{"compound": "tetragonal germanium phosphide", "space_group": "I4mm, #107", "experiment": "GeP (C2/m): volume = 20.75 Å³/atom (90 K, diffraction)", "method": "PET-MAD-S 1.6 (machine-learned potential)", "volume [Å³ per atom]": 18}
{"compound": "Pt2Nb2S6TeSe", "space_group": "Cm, #8", "method": "BEEF-vdW", "volume [Å³ per atom]": 22}
{"compound": "PbZn2Hf3", "space_group": "P4/mmm, #123", "method": "PBEsol", "volume [Å³ per atom]": 19}
{"compound": "SiGe3S4", "space_group": "Cm, #8", "method": "rVV10", "volume [Å³ per atom]": 24}
{"compound": "Sc6O4N", "space_group": "C2, #5", "method": "PBEsol", "volume [Å³ per atom]": 12}
{"compound": "Pt4SeS7", "space_group": "Pm", "method": "HSE06+D3", "volume [Å³ per atom]": 19}
{"compound": "SiTe", "space_group": "Cmc21", "method": "HSE06+D3", "volume [Å³ per atom]": 29}
{"compound": "Ru3Nb2TaGeSi2", "space_group": "Amm2, #38", "method": "PET-MAD-S 1.6 (machine-learned potential)", "volume [Å³ per atom]": 15}
{"compound": "Mg2Ge3O8", "space_group": "C2/m, #12", "method": "MACE-MPA-0+D3(BJ) (machine-learned potential)", "volume [Å³ per atom]": 10}
{"compound": "Cs2KMoCl6", "space_group": "Fm-3m", "method": "HSE06", "volume [Å³ per atom]": 33}
{"compound": "boron monoselenide", "space_group": "R-3m, #166", "method": "PET-OMAD-S+D3(BJ) (machine-learned potential)", "volume [Å³ per atom]": 15}
{"compound": "Zn2Sn2PSb3", "space_group": "C2", "method": "PET-OMAD-S (machine-learned potential)", "volume [Å³ per atom]": 28}
{"compound": "Pd2Mo", "space_group": "R-3m, #166", "method": "r2SCAN", "volume [Å³ per atom]": 15}
{"compound": "SnZrHfS2Te3Se", "space_group": "Cm, #8", "method": "r2SCAN+D3(BJ)", "volume [Å³ per atom]": 29}
{"compound": "MnNiFe6Co6", "space_group": "Amm2", "method": "MACE-MPA-0 (machine-learned potential)", "volume [Å³ per atom]": 12}
{"compound": "Ga2Al2Se4TeS", "space_group": "P1, #1", "method": "r2SCAN", "volume [Å³ per atom]": 28}
{"compound": "AlInPAs", "space_group": "P2221, #17", "method": "PET-OMAD-S (machine-learned potential)", "volume [Å³ per atom]": 24}
{"compound": "Sn2CdZnPb4Te8", "space_group": "I4/mmm, #139", "method": "r2SCAN", "volume [Å³ per atom]": 33}
{"compound": "CdZnHfMg", "space_group": "Pmmm, #47", "method": "PBEsol", "volume [Å³ per atom]": 19}
{"compound": "WCaRa2O6", "space_group": "Fm-3m, #225", "method": "r2SCAN", "volume [Å³ per atom]": 15}
{"compound": "Ga5AgCa6", "space_group": "Cmmm, #65", "method": "MACE-MPA-0 (machine-learned potential)", "volume [Å³ per atom]": 25}
{"compound": "B2 ZnSc", "experiment": "volume = 18.80 Å³/atom (diffraction)", "method": "r2SCAN", "volume [Å³ per atom]": 19}
{"compound": "iron carbide", "space_group": "Pnma, #62", "experiment": "volume = 9.66 Å³/atom (4 K, diffraction)", "method": "MACE-MPA-0 (machine-learned potential)", "volume [Å³ per atom]": 10}
{"compound": "Al2NiIr2MnHf2", "space_group": "P-4m2, #115", "method": "HSE06", "volume [Å³ per atom]": 15}
{"compound": "BaSrO2", "space_group": "P4/mmm", "method": "r2SCAN+rVV10", "volume [Å³ per atom]": 19}
{"compound": "IrBa3O6", "space_group": "C2/m, #12", "method": "MACE-MPA-0 (machine-learned potential)", "remark": "not the ground state", "volume [Å³ per atom]": 18}
{"compound": "V3Fe4Ga", "space_group": "Pmmm", "method": "PBEsol", "volume [Å³ per atom]": 11}
{"compound": "Li2RbF3", "space_group": "I4/mmm, #139", "method": "PBEsol", "volume [Å³ per atom]": 12}
{"compound": "Cu5CoTi6", "space_group": "C2/m, #12", "method": "PBEsol", "volume [Å³ per atom]": 14}
{"compound": "Hf2SeTe3", "space_group": "P-3m1, #164", "method": "optPBE-vdW", "volume [Å³ per atom]": 31}
{"compound": "AuBa4PTeS", "space_group": "Pm, #6", "method": "PET-OMAD-S (machine-learned potential)", "volume [Å³ per atom]": 36}
{"compound": "Al4CuNi5", "space_group": "P4/mmm, #123", "method": "r2SCAN", "volume [Å³ per atom]": 12}